Simulation summary

[DFT (LDA)] Ge₂BiSbTe₅ [Cm]: volume per atom = 30.5 Å³/atom
[DFT-PBEsol] PtPdNi₂SiGe₃ [Pm]: volume per atom = 14.2 Å³/atom
[PET-MAD-S 1.6+D3(BJ) (machine-learned potential)] In₄TeSeS₂ [Cm]: volume per atom = 29.5 Å³/atom
[DFT-PBE] fcc Ni: volume per atom = 10.9 Å³/atom [experiment: volume 10.94 Å³/atom (293 K, diffraction)]
[MACE-MPA-0+D3(BJ) (machine-learned potential)] N-melilite La₂Si₃N₄O₃: volume per atom = 12.8 Å³/atom
[optB88-vdW] In₂GaSe₄ [P3m1]: volume per atom = 29.3 Å³/atom
[SevenNet-0 (machine-learned potential)] Ca₂NF [R3̄m]: volume per atom = 15.9 Å³/atom
[DFT-PBEsol] CoNi₂Al₃ [P3̄m1]: volume per atom = 11.6 Å³/atom
[MACE-MPA-0 (machine-learned potential)] α-Ga₂O₃ [R3̄c]: volume per atom = 10.0 Å³/atom [experiment: Ga2O3 (C2/m): volume 10.44 Å³/atom (273 K, diffraction)]
[PET-OMat-S (machine-learned potential)] SnMgSe₂ [R3̄m]: volume per atom = 24.6 Å³/atom
[vdW-DF2] hexagonal La₂O₃ [P3̄m1]: volume per atom = 17.8 Å³/atom [experiment: La2O3 (Ia-3): volume 18.62 Å³/atom (diffraction)]
[DFT (r2SCAN)] PbCd₂SeTe₂ [Cm]: volume per atom = 33.5 Å³/atom
[DFT-PBEsol] zircon-type LuPO₄ [I4₁/amd]: volume per atom = 11.5 Å³/atom [experiment: volume 11.40 Å³/atom (diffraction)]
[GFN1-xTB (tight binding)] wurtzite GaP [P63mc]: volume per atom = 22.5 Å³/atom [experiment: GaP (F-43m): volume 20.24 Å³/atom (diffraction)]
[SevenNet-l3i5 (machine-learned potential)] ScS [Immm]: volume per atom = 17.8 Å³/atom [experiment: ScS (Fm-3m): volume 17.23 Å³/atom (diffraction)]
[EAM (force field)] AlFe₂Co₃ [P3̄m1]: volume per atom = 11.9 Å³/atom